Simulation summary

S2TeZn3 (space group #156) | GLLB-SC | average electron effective mass: 0.18 mₑ
AgAu2InSn4 (space group #10) | LAK | density of electronic states g(E) within roughly 0.2 eV on either side of the Fermi level: 0.405 states/eV per atom
CdMgO6Sn2 (space group #146), (10-10) plane strained biaxially by -0.75% | PBEsol | volume per atom: 12 A^3/atom
Cd3HgS4 (space group #6) | PBE+D3(BJ) | volume per atom: 25 A^3/atom
BiSbSeTe2, sheet, +1.5% biaxial strain in its plane | PET-OMat-S (machine-learned potential) | softest optical mode frequency at q = 0 (negative if unstable): 38.72 cm⁻¹
3R-MoSSe | PBE0@PBE | calculated band gap: 1.8 eV; vs experimental value: MoSSe (P3m1): optical gap 1.68 eV (film, 1 layer, photoluminescence)
N3Nb2Ta (space group #12) | r²SCAN | distance from tantalum to the closest atom in its first coordination shell: 2.088 angstrom | distance from tantalum to the furthest atom in its first coordination sphere: 2.201 angstrom
Si7C4Ge3 (space group R3m), at 1.5 GPa | rSCAN | density of electronic states g(E) within roughly 0.4 eV on either side of the Fermi level: 0.223 states/eV per atom
L12 MnNi3, (001)-plane biaxial strain: -2.25%, cell clamped out of plane | PBE | density of electronic states g(E) within roughly 0.2 eV on either side of the Fermi level: 1.018 states/eV per atom | average Fermi velocity: 2.607 10⁵ m/s | spin polarisation of the electronic states near the Fermi level: 7.13 % | maximum spin magnetic moment on a single atom: 3.058 μB | E_strained − E_unstrained: 15.91 meV/atom | average in-plane normal stress (+ tensile, − compressive): -9.933 GPa; vs experimental value: unstrained MnNi3 (Cu3Au type, ordered, Pm-3m): ordered moment 3.18 μB (for Mn, 298 K, neutron diffraction)
Ta2Nb3C5 (space group Immm) | PW91 (remark: doubtful) | density of electronic states g(E) within roughly 0.2 eV on either side of the Fermi level: 0.345 states/eV per atom
Sc5YN6 (space group C2/m) | PET-OMat-S (machine-learned potential) | volume per atom: 12 A^3/atom
AuCuSn2 (space group P-3m1), +3.6% uniaxial strain along [0001], other dimensions held | PBEsol | density of electronic states g(E) within roughly 0.2 eV on either side of the Fermi level: 0.342 states/eV per atom | average Fermi velocity: 11.17 10⁵ m/s | E_strained − E_unstrained: 12.49 meV/atom